{"compound": "In3AlP2As2", "space_group": "P3m1", "system": "-4.5% uniaxial strain along [1-100], other dimensions held", "method": "GFN1-xTB (tight binding)", "remark": "without LO-TO splitting", "highest-frequency Γ mode without LO–TO splitting [cm-1]": 408}
{"compound": "Li12Bi3Sb", "space_group": "Pm-3m", "method": "LDA (VWN)", "remark": "doubtful: it includes the strain energy of another functional's geometry", "mixing energy relative to Li3Sb and Li3Bi in the Fm-3m structure [meV atom⁻¹]": 0.346}
{"compound": "NaBiSSe", "space_group": "R3m", "method": "GW (G₀W₀@r2SCAN)", "theoretical direct band gap [eV]": 2.244}
{"compound": "BeAg2TiO4", "space_group": "I-42m", "method": "r2SCAN", "softest optical mode frequency at q = 0 (negative if unstable) [cm-1]": 16.98, "mean clamped-ion dielectric constant": 4.858, "directionally averaged long-wavelength refractive index": 2.204}
{"compound": "ordered Ta0.5Nb0.5Mo", "space_group": "F-43m", "method": "SevenNet-l3i5 (machine-learned potential)", "incompressibility [GPa]": 228}
{"compound": "Sr2MnTeO6", "space_group": "I4/m", "method": "PBEsol", "remark": "not the ground state", "magnetization M [Bohr magnetons per atom]": 0.50}
{"compound": "LiBaOH", "space_group": "P4/nmm", "method": "HSE06", "theoretical direct band gap [eV]": 3.341}
{"compound": "Hf2VTiN4", "space_group": "Pmm2", "method": "PBEsol", "density of states within about 0.2 eV of the Fermi energy [states/eV per atom]": 0.464, "spin polarisation in the vicinity of the Fermi level [%]": 13.12, "Hill-averaged shear modulus G_H [GPa]": 154.0, "Young's modulus (Voigt–Reuss–Hill average) [GPa]": 388.2, "highest spin moment of any atom [μB]": 0.460, "Poisson's ratio (Hill)": 0.260}
{"compound": "Ba2ZrPdO6", "space_group": "Fm-3m", "method": "optB88-vdW", "remark": "doubtful", "effective mass of electrons [m₀]": 0.36}
{"compound": "MnSiO3", "space_group": "R-3", "method": "PBEsol+SOC", "magnetization M [Bohr magnetons per atom]": 0.00}
{"compound": "NbWS4", "space_group": "P2/m", "method": "PBEsol+DMFT", "theoretical E_g [eV]": 0.00}
{"compound": "Cd5ZnS4Se2", "space_group": "P3m1", "method": "PBEsol", "elastic constant C13 [GPa]": 43.55, "elastic constant C33 [GPa]": 101.2, "elastic constant C44 [GPa]": 14.69, "Poisson's ratio (Hill)": 0.367, "isotropic aggregate V_P [km/s]": 4.013, "transverse wave speed c_T in a polycrystalline solid [km/s]": 1.841}
{"compound": "ZrTa3Si4Te4", "space_group": "I4mm", "system": "+2.4% biaxial strain in the (001) plane, other dimensions held", "method": "LDA", "density of states within about 0.4 eV of the Fermi energy [states/eV per atom]": 0.403}
{"compound": "Ag2SCl6", "space_group": "C2/m", "method": "HISS", "remark": "without LO-TO splitting", "highest-frequency Γ mode without LO–TO splitting [cm-1]": 310}
{"compound": "Ge3S4Te2", "space_group": "P-3m1", "method": "rVV10", "density of states within about 0.2 eV of the Fermi energy [states/eV per atom]": 0.453}
{"compound": "CaZn2La", "space_group": "Fm-3m", "method": "PBEsol", "density of states within about 0.2 eV of the Fermi energy [states/eV per atom]": 0.728, "free-carrier plasma energy averaged over all directions [eV]": 4.509, "product of resistivity and electron mean free path, averaged over directions [10⁻¹⁶ Ω m²]": 13.20}
{"compound": "Mg3BN3", "space_group": "P4/mmm", "system": "+0.8% biaxial strain in the (001) plane", "method": "PBEsol", "volume [A^3/atom]": 10.8, "observed": "unstrained Mg3BN3 (P63/mmc): volume = 12.46 Å³/atom (diffraction)"}
{"compound": "YPdP", "space_group": "P63/mmc", "system": "+1% biaxial strain in the (0001) plane", "method": "r2SCAN+rVV10", "volume [A^3/atom]": 18.8}
{"compound": "SrAl2C2", "space_group": "P-3m1", "system": "+2.4% biaxial strain in the (0001) plane, other dimensions held", "method": "Hartree-Fock", "theoretical E_g [eV]": 6.81}
{"compound": "Li3Ba2SrP3", "space_group": "R32", "method": "WC", "remark": "doubtful: it includes the strain energy of another functional's geometry", "mixing energy relative to LiSrP and LiBaP in the P-6m2 structure [meV atom⁻¹]": 6.315}
{"compound": "Mg2Ge4S3Se3", "space_group": "Cm", "method": "HSE06", "remark": "without LO-TO splitting", "highest-frequency Γ mode without LO–TO splitting [cm-1]": 288}
{"compound": "Y6AlGaSe4", "space_group": "C2/m", "system": "+1.5% biaxial strain in the (001) plane, other dimensions held", "method": "PBEsol", "density of states within about 0.4 eV of the Fermi energy [states/eV per atom]": 0.287, "strain energy per atom [meV atom⁻¹]": 5.461, "mean biaxial stress (tension positive) [GPa]": 2.345}
{"compound": "AlTe", "space_group": "R3m", "system": "at 8 GPa", "method": "r2SCAN+D3(BJ)", "cell parameter a [Å]": 3.893, "unit cell dimension c [Å]": 23.84, "calculated density [g/cm³]": 4.920, "⟨d_NN⟩ [Å]": 2.529, "shortest Al–neighbor distance in the first coordination shell [Å]": 2.468, "maximum distance from Al to its first-shell neighbors [Å]": 2.592}
{"compound": "ZrFeCo4", "space_group": "F-43m", "method": "MACE-MPA-0 (machine-learned potential)", "Hill-averaged shear modulus G_H [GPa]": 64.27, "Young's modulus (Voigt–Reuss–Hill average) [GPa]": 173.5, "elastic constant C11 [GPa]": 265.8, "elastic constant C12 [GPa]": 155.9, "elastic constant C44 [GPa]": 71.36, "ω_max(Γ) of the simulation cell [cm-1]": 340.7}